Computed values

formula, symmetry, system, theory, remark, total (electronic + ionic) dielectric constant, experiment
Na2LiN9, C2/m, -, r2SCAN+D3(BJ), -, 6.9, -
β-magnesium pyrovanadate, -, +0.8% uniaxial deformation along [100], DFT-PBEsol, -, 12.6, "unstrained Mg2V2O7 (P-1): static permittivity = 10.5 (polycrystal, microwave dielectric measurement)"
VTl3Se4, I-43m, +4.5% isotropic strain within the (111) plane, DFT (r2SCAN), -, 24.4, -
LiIBr2, P63/mmc, -, DFT (r2SCAN), doubtful, 14.4, -
MgCdZnS3, Cm, -, r2SCAN+D3(BJ)-ATM, -, 7.8, -
Zn3CdMgSe5, R3m, -, DFT-PBEsol, doubtful, 9.9, -
Nb2YLaO8, I-4, -, DFT-PBEsol, -, 19.9, -
CsRbAuP, P21/m, -, r2SCAN+D3(BJ)-ATM, doubtful, 12.0, -
NaCaAs, F-43m, -, DFT-PBEsol, -, 10.5, -
Zn2ScSbO6, R3, +1.2% uniaxial deformation along [0001], DFT-PBEsol, -, 20.3, -
NaBrF2, P63/mmc, -0.5% uniaxial deformation along [0001], DFT (r2SCAN), -, 6.3, -
Ba4SeS2Te, Pmmm, -, DFT-PBEsol, -, 18.4, -
ZrLa2SrO6, R-3, -, DFT (r2SCAN), -, 26.7, -
ScRbF2Cl2, P4/mmm, -, DFT (r2SCAN), -, 7.0, -
LaInTe2, R3m, -1% uniaxial strain along [11-20], DFT (r2SCAN), -, 29.2, -
Ruddlesden–Popper Ta2SrK2O7, -, -, DFT (r2SCAN), doubtful: two programs disagree under PBEsol, 42.1, -